Calculated properties

DFT (LDA) predicts that YNiO3 [P63/mmc] has a formation energy of -2.43 eV per atom. DFT-PBEsol gives PdNiGeSi [Pm] a lattice constant a of 5.470 Å, a lattice constant b of 3.439 Å, a lattice constant c of 5.915 Å, a density of 7.934 g/cm³, a mean distance to the nearest neighbour of 2.370 Å and a β of the conventional cell of 90.29 °. revPBE+D3(BJ) gives CsRbSe [P4/nmm, #129] (1/1 superlattice) a mean electron effective mass of 0.47 electron masses. PET-OMat-S (machine-learned potential) gives In2B2N2SbAs [R3m, #160] (2/2 superlattice) a volume of 16.5 Å³ per atom. DFT-PBEsol gives YNbO4 [P2/c] a mean distance from Nb to its 4 nearest neighbours of 1.912 Å. DFT-PBEsol gives Hg4TeSSe2 [P3m1, #156] (1/1 superlattice) a bulk modulus of 49 GPa. PBE+D3(BJ) gives Li2CuHgSb2 [P3m1] (1 + 1 superlattice) a bulk modulus of 55 GPa. Measurements on LaTiO3 (Pm-3m) find a volume of 12.05 Å³/atom (diffraction). DFT-PBEsol gives cubic perovskite LaTiO3 a volume of 11.9 Å³ per atom. DFT (LDA) predicts that a sheet of BSb (two layers, turned 180°, Sb over Sb) has a work function of 4.55 eV. DFT (r2SCAN) predicts that InGa3As2P2 [Pm] (2 + 2 superlattice) has a volume of 22.8 Å³ per atom. DFT (LDA) predicts that a two-dimensional (2D) nanosheet of SbGaSe2S (2L, parallel, top-layer Se over bottom-layer S) (remark: doubtful) has an electron affinity of 4.92 eV. DFT (r2SCAN) gives NbWRe [Cmmm, #65] (1/1 superlattice) a formation energy of -0.10 eV per atom. SevenNet-0 (machine-learned potential) gives H2CaCdO2Cl2 [P3m1] (1 + 1 superlattice) a shear modulus (Hill average) of 11.41 GPa, a Young's modulus (Hill average) of 29.81 GPa, a highest zone-centre vibration of the computed cell of 3663 cm⁻¹, a Poisson's ratio (Hill average) of 0.306, a longitudinal speed of sound in a polycrystal of 3.547 km/s and a transverse speed of sound in a polycrystal of 1.874 km/s. LDA (VWN) gives HfCoNi [Imma, #74] (1/1 superlattice) a density of states within about 0.4 eV of the Fermi level of 1.103 states/eV per atom, a spin polarisation near the Fermi level of -2.17 % and a largest spin moment on one atom of 0.049 μB. PBE+D3(BJ) predicts that a two-dimensional (2D) nanosheet of NbS2 has a density of states within about 0.2 eV of the Fermi level of 0.860 states/eV per atom. DFT-PBEsol gives Si3CSn2 [I-4m2, #119] a density of states within about 0.4 eV of the Fermi level of 0.357 states/eV per atom. SevenNet-l3i5 (machine-learned potential) predicts that Ni2MnFe [P-6m2, #187] (2/2 superlattice) has a formation energy of 0.00 eV per atom. PBE0@PBE gives a sheet of HfSSe (two layers, turned 180°, S over S) a calculated smallest direct gap of 3.235 eV. PBE+D3(BJ) gives In3GaTeSeS2 [P3m1, #156] (3/3 superlattice) a volume of 27.9 Å³ per atom. MACE-MPA-0 (machine-learned potential) predicts that Al2LaYO6 [R32, #155] (1/1 superlattice) has a highest zone-centre vibration of the computed cell of 730.5 cm⁻¹. revPBE gives B2PSb [R3m] a calculated band gap of 0.43 eV. SevenNet-l3i5 (machine-learned potential) gives PtIrCo [P3m1] (remark: not the ground state) a volume of 14.0 Å³ per atom. DFT (LDA) gives WVS2Te2 [P3m1] a volume of 19.9 Å³ per atom. PBE+D3(BJ) gives a two-dimensional (2D) nanosheet of Bi2Se3 (bilayer, parallel stacking, Se above subsurface Se) an electron affinity of 5.06 eV. PBE0@PBE predicts that a two-dimensional (2D) nanosheet of InS (bilayer, one layer rotated by 180°, S directly above S) has a calculated band gap of 2.98 eV. DFT-PBE predicts that ZrTiGe2 [Pmma, #51] has a density of states within about 0.4 eV of the Fermi level of 0.546 states/eV per atom. As measured, CaTe (Fm-3m) has a = 6.35 Å (NaCl type, 298 K) and a density of 4.33 g/cm³ (B1). DFT-PBEsol gives NaCl-type CaTe a lattice constant a of 6.297 Å, a density of 4.460 g/cm³, a mean distance to the nearest neighbour of 3.149 Å and a mean distance from Te to its 6 nearest neighbours of 3.149 Å. DFT-PBEsol predicts that HfTiPd2Cd2Zn2 [Pmm2, #25] (1/1 superlattice) has a density of 9.929 g/cm³, a mean distance to the nearest neighbour of 2.731 Å, a lattice constant a of 3.204 Å, a lattice constant b of 4.598 Å, a lattice constant c of 9.021 Å and a mean distance from Ti to its 12 nearest neighbours of 2.884 Å. hybrid DFT (HSE06) gives a sheet of GeSb2Te4 (remark: doubtful) an electron affinity of 4.13 eV. RPBE predicts that a two-dimensional (2D) nanosheet of Ge2SbBiSe5 (2L, parallel orientation, Se eclipsing Se) (remark: doubtful) has an ionization potential of 4.91 eV. In experiments on BaTiO3 (Pm-3m), the band gap is 3.41 eV (thermal gap from high-temperature equilibrium conductivity (above 600 C), conductivity minimum vs PO2). hybrid DFT (HSE06) predicts that cubic perovskite BaTiO3 has a calculated band gap of 3.15 eV. DFT-PBEsol gives Ir (remark: doubtful) a density of states within about 0.4 eV of the Fermi level of 1.000 states/eV per atom.